Computed values

Task: estimate the PBEsol result for the neutral lithium vacancy (VLi) in AlH6LiRb2 in P-3m1 (60-atom host supercell) (remark: doubtful: the moment doesn't fit the electron count, so bands are partly filled on this k-mesh).
Answer: computed largest eigenvalue gap in the neighborhood of the Fermi level 2.313 eV and computed energy gap between occupied and unoccupied states 0.000 eV

In experiments on Bi2OS2 (P4/nmm), the band gap is 0.99 eV (tetragonal layered, CeOBiS2 type, powder, diffuse reflectance).
Q: What does N12-SX give for Bi2OS2 in P4/nmm?
A: The computed largest eigenvalue gap in the neighborhood of the Fermi level is 1.454 eV and the computed energy gap between occupied and unoccupied states is 1.454 eV.

Q: What does evGW@r2SCAN give for In2S2Se2Zn in P1?
A: The computed largest eigenvalue gap in the neighborhood of the Fermi level is 2.507 eV and the computed energy gap between occupied and unoccupied states is 2.507 eV.

Q: What does DD-PBE0 give for Cd3Sn3WO12 in R3?
A: The computed largest eigenvalue gap in the neighborhood of the Fermi level is 3.363 eV and the computed energy gap between occupied and unoccupied states is 3.363 eV.

Q: What does r2SCAN give for antimony at the selenium position (SbSe) in Pb3S2Se in C2/c (1 out of 6)?
A: The computed largest eigenvalue gap in the neighborhood of the Fermi level is 0.457 eV and the computed energy gap between occupied and unoccupied states is 0.000 eV.

Task: estimate the DD-r2SCANH result for RbSbS2 in P-1.
Answer: computed largest eigenvalue gap in the neighborhood of the Fermi level 3.163 eV and computed energy gap between occupied and unoccupied states 3.163 eV

Task: estimate the HSE06 result for a neutral Zn-on-Mg antisite (site 2 of 3) in Mg3HgZn4Te8 in P3m1 (48-atom cell).
Answer: computed largest eigenvalue gap in the neighborhood of the Fermi level 1.437 eV and computed energy gap between occupied and unoccupied states 1.437 eV

Task: estimate the HSE06 result for Mg2V2O7 in P-1.
Answer: computed largest eigenvalue gap in the neighborhood of the Fermi level 4.214 eV and computed energy gap between occupied and unoccupied states 4.214 eV

Q: What does PBEsol give for a neutral hydrogen interstitial (H_i) in BGa3N3P in P3m1 (32-atom host supercell)?
A: The computed largest eigenvalue gap in the neighborhood of the Fermi level is 0.265 eV and the computed energy gap between occupied and unoccupied states is 0.000 eV.

Q: What does r2SCAN give for Ge substituting for P (6-fold site) in Ca3Al2P4 in C2/c (1 in 16)?
A: The computed largest eigenvalue gap in the neighborhood of the Fermi level is 0.836 eV and the computed energy gap between occupied and unoccupied states is 0.294 eV.

Q: What does PBEsol give for the neutral oxygen vacancy (VO) (site 1 of 2) in kononovite (FMgNaO4S) (32-atom host supercell)?
A: The computed largest eigenvalue gap in the neighborhood of the Fermi level is 4.858 eV and the computed energy gap between occupied and unoccupied states is 4.858 eV.

Task: estimate the DD-RSH-CAM result for a neutral Te vacancy (next to 2 Cd and 2 Zn) in Cd3ZnSe2Te2 in Pmm2 (32-atom cell).
Answer: computed largest eigenvalue gap in the neighborhood of the Fermi level 1.780 eV and computed energy gap between occupied and unoccupied states 1.780 eV